PBEsol run on SrYAgSe3 (strontium yttrium silver selenide) in Cmcm finished: atomic volume = 24.6 Å³ per atom
HSE06 run on intermetallic Pd2AuCu in P4/mmm finished: bulk modulus B0 = 154 GPa
PET-OMAD-S (machine-learned potential) run on tetragonal AgO finished: atomic volume = 13.2 Å³ per atom [lab value: volume = 13.31 Å³/atom (diffraction)]
r2SCAN+D3(BJ) run on BBe2F2KO3 in R32 finished: total (electronic + ionic) dielectric constant = 5.0
r2SCAN+D3(BJ)+SOC run on MoWGe2Si2 in C2/m finished: atomic volume = 14.0 Å³ per atom
PBEsol run on LiBC4As4 in P-43m finished: formation energy = 1.18 eV/atom
HSE06 run on CrF6GeIn in P3, uniaxial [11-20] strain of +1.5%, laterally clamped finished: calculated electronic band gap = 3.48 eV
AM05 run on NiSi2P3 in Imm2, +2% uniaxial strain along [100] finished: electronic density of states near the Fermi level (within about 0.2 eV) = 0.271 states/eV per atom